[r2SCAN+rVV10] tetragonal BeCa2N4Re (space group I-4, tetragonal): ΔH_f = -0.89 eV atom⁻¹
[r2SCAN meta-GGA] LuInIr2S6 (space group R3): D_calc = 7.32 g/cc, energy above the lowest-energy combination of other phases = 111 meV/atom, cohesive energy E_c = 4.78 eV atom⁻¹
[r2SCAN meta-GGA] orthorhombic FeLu2Mn3 (space group Ama2, orthorhombic): volume = 17.8 A^3/atom
[DFT (PBE)] tetragonal ScZn12 (space group I4/mmm, tetragonal): ΔH_f = -0.13 eV atom⁻¹
[HSE06 hybrid DFT] rhombohedral BBiO3 (space group R-3c, rhombohedral): calculated lowest direct bandgap = 4.46 eV
[r2SCAN meta-GGA] hexagonal AgCaSn (space group P-6m2, hexagonal): ΔH_f = -0.56 eV atom⁻¹
[r2SCAN meta-GGA] orthorhombic CuLiMnS2 (space group Pccm, orthorhombic): D_calc = 3.56 g/cc, energy above the lowest-energy combination of other phases = 49 meV/atom, cohesive energy E_c = 3.84 eV atom⁻¹
[DFT (PBE)] Li2YNiSi2 (space group Cmcm): D_calc = 3.54 g/cc, cohesive energy E_c = 4.01 eV atom⁻¹, density of states at the Fermi level = 0.36 per eV per atom
[r2SCAN+D4] IrSeI (space group P42/mmc): ΔH_f = -0.21 eV atom⁻¹
[r2SCAN fit to orders] AgCo3CrSe5 (space group R3m), transition: Néel: Curie-Weiss temperature from energy mapping = -482 K
[PBEsol+DMFT at 600 K with a fixed double counting, paramagnetic] tetragonal BaKMn4P4 (space group P4/mmm, tetragonal), double counting: fixed, kelvin: 600: DMFT gap in the paramagnetic phase = 0.0 eV, DMFT long-time local moment along one axis in the paramagnetic state, maximum over sites = 3.1 μB, largest instantaneous local magnetic moment along one axis from DMFT = 3.40 μB
[r2SCAN+rVV10] hexagonal HSSc (space group P-6m2, hexagonal): volume = 12.3 A^3/atom
[r2SCAN meta-GGA] beta-HNb: G = 68 GPa, Young's modulus of elasticity = 182 GPa
[DFT (PBE)] tetragonal HfMoTi (space group P4122, tetragonal): total magnetic moment per atom = 0.00 μB/atom
[r2SCAN meta-GGA] tetragonal BaCu4S3 (space group P4/mmm, tetragonal): volume = 17.2 A^3/atom [measured: BaCu4S3 (Cmcm): volume = 18.24 Å³/atom (diffraction)]
[DFT (PBE)] monoclinic LuNaO6Si2 (space group C2/c, monoclinic): ΔH_f = -2.88 eV atom⁻¹
[r2SCAN meta-GGA] Ag4Ni5O10 (space group P3m1): ΔH_f = -0.78 eV atom⁻¹
[r2SCAN meta-GGA] hexagonal Fe3GaZr2 (space group P63/mmc, hexagonal): largest site-resolved magnetic moment = 2.45 μB, saturation magnetization = 0.00 T, absolute spin polarisation at the Fermi level = 0.0 %, energy by which FM order is favored over the best competing order = -22 meV per magnetic atom
[DFT-LDA] monoclinic As3SbSe6 (space group P21, monoclinic): calculated band gap = 0.00 eV
[HSE06+D3] ZnGa2SiAs4 (space group I-42m): calculated band gap = 1.80 eV
[HSE06 hybrid DFT] rhombohedral Cl6PbPt (space group R-3m, rhombohedral): calculated lowest direct bandgap = 2.70 eV
[r2SCAN+U] tetragonal CoCrF6Li (space group P42nm, tetragonal): D_calc = 3.93 g/cc, energy above the lowest-energy combination of other phases = -18 meV/atom
[r2SCAN meta-GGA] monoclinic MnO(SO4)·H2O (space group C2/m, monoclinic): total magnetic moment per atom = 0.00 μB/atom
[r2SCAN meta-GGA] tetragonal CuNaTe2Zn (space group I-4m2, tetragonal): D_calc = 5.32 g/cc, energy above the lowest-energy combination of other phases = 96 meV/atom, cohesive energy E_c = 2.70 eV atom⁻¹
[DFT (PBE)] orthorhombic GePtTb (space group Imm2, orthorhombic) (remark: 4f levels left out): calculated band gap = 0.00 eV
[r2SCAN+rVV10] orthorhombic Cl3KSn (space group Pnma, orthorhombic): volume = 29.7 A^3/atom
[r2SCAN meta-GGA] Ba(BF4)2 (space group C2/m): compression modulus = 43 GPa
[r2SCAN meta-GGA] monoclinic Cl6PbYb2 (space group P21/m, monoclinic): ΔH_f = -2.19 eV atom⁻¹
[HSE06 hybrid DFT] monoclinic HfHgO8P2 (space group C2/m, monoclinic): calculated band gap = 5.11 eV
[r2SCAN meta-GGA] orthorhombic C2CoN2Rb (space group Amm2, orthorhombic): total magnetic moment per atom = 0.00 μB/atom
[r2SCAN+U] triclinic F6FeMg (space group P-1, triclinic): volume = 12.0 A^3/atom
[r2SCAN meta-GGA] orthorhombic FeIrMn4 (space group Cmmm, orthorhombic): ΔH_f = -0.19 eV atom⁻¹